First-principles data

With DFT (r2SCAN), we obtain for CaPd2As2 (calcium palladium arsenide) [I4/mmm, no. 139] a volumetric mass density of 7.07 g/cm3, an E_hull (compound itself excluded from the hull) of 10 meV per atom, an atomization energy per atom of 4.00 eV atom⁻¹ and a N(E_F) of 0.35 per eV per atom.
Calculations on K4HfTe3Cl2 [Cmcm] with r²SCAN+rVV10 yield a ΔE_f of -1.6 eV atom⁻¹.
In experiments on GaSe (phase not stated), the band gap is 2.13 eV (0 K). Calculations on GaSe [C2/m] with hybrid DFT (HSE06) yield a calculated band-gap energy of 1.9 eV.
With r²SCAN+rVV10, we obtain for silver aluminum sulfide (AgAlS2) [R3m, no. 160] a DOS effective mass of electrons m_de of 0.62 m0, a lightest principal electron mass of 0.24 m0, a maximum directional electron effective mass of 0.40 m0, an energy separation to the next conduction band at the CBM of 3.18 eV, a hole density-of-states effective mass of 3.26 m0 and a minimum eigenvalue of the hole effective-mass tensor of 0.59 m0.
Calculations on Y2NbRu3 [Cmmm] with DFT (PBEsol) yield an electron-phonon-coupling-weighted log-average phonon energy of 16.1 meV and a λ × mean-squared phonon energy of 46 meV².
Calculations on Na3AgS2 [Ibam] with a calculation of effective masses (r²SCAN on HSE06's structure, without spin-orbit coupling) yield a minimum eigenvalue of the hole effective-mass tensor of 1.46 m0, an effective hole mass m_h* along the direction of largest mass of 2.03 m0, a splitting between the top two valence bands at the VBM of 0.20 eV, a smallest splitting between the lowest and next conduction bands near the conduction band minimum of 0.75 eV and a minimum VB1–VB2 splitting over states near the VBM of 0.03 eV.
With DFT (r2SCAN), we obtain for TlCuThTe3 (thallium copper thorium telluride) [Cmcm, no. 63] an electronic dielectric constant of 9.64.
In experiments on BaTl4 (C2/m), the volume is 30.98 Å³/atom (293 K, diffraction). With DFT (r2SCAN), we obtain for BaTl4 intermetallic [I4/mmm, no. 139] a volume per atom of 34 A^3/atom.
In the lab, Hf2Ge (I4/mcm) shows a resistivity of 40 μΩ cm (polycrystal, 293 K, four-probe). Calculations on Hf2Ge (hafnium germanide) [I4/mcm, no. 140] with DFT (PBEsol) yield a resistivity ρ at 300 K of 22 μΩ·cm.
Calculations on LiPdH [P4/mmm] with r²SCAN with the coupling to phonons yield an electronic specific heat coefficient γ calculated with r2SCAN of 1.38 mJ/(mol K²).
Calculations on Li2CrO3 (lithium chromium oxide) [C2/m, no. 12] with harmonic phonons (r²SCAN+U, with PBEsol+U's Born charges) yield a lowest ω_opt(Γ) (r2SCAN+U, < 0 if imaginary) of 182 cm⁻¹, a r2SCAN+U wavenumber of the highest optical mode at Γ excluding the non-analytical term of 664 cm⁻¹, a lowest phonon frequency at cell-doubling wave vectors (r2SCAN+U, negative if imaginary) of 88 cm⁻¹, a frequency of the most unstable phonon mode from r²SCAN+U (negative, or 0 if all modes are stable) of 0 cm⁻¹, a highest r2SCAN+U phonon frequency of 733 cm⁻¹ and an average phonon frequency (r2SCAN+U) of 403 cm⁻¹.
With r²SCAN+rVV10, we obtain for Ca2Pd2Cd intermetallic [Immm, no. 71] a volume per atom of 22 A^3/atom.
With r²SCAN, of the electrons alone, at long wavelengths, we obtain for NbO2(ClO2) [Cm, no. 8] a double refraction of 0.589 and a refractive index (RI) of 2.016.
With DFT (PBE), we obtain for CaRh6P4 (calcium rhodium phosphide) [P-6m2, no. 187] a volumetric mass density of 8.23 g/cm3, an E_hull (compound itself excluded from the hull) of 25 meV per atom, an atomization energy per atom of 5.42 eV atom⁻¹ and a N(E_F) of 0.51 per eV per atom.
Calculations on LiWH4 [I41/amd] (element: H) with PET-MAD, harmonic, on a structure that the potential relaxed and DFT didn't yield a one-dimensional root-mean-square displacement of hydrogen at 298 K (MLIP) of 0.130 Å.
Calculations on BaSb3 [Pm-3m] with r²SCAN+rVV10, for the best-conducting or the mean polarisation yield a lowest plasmon energy for the most conductive or the average polarisation of 13.28 eV.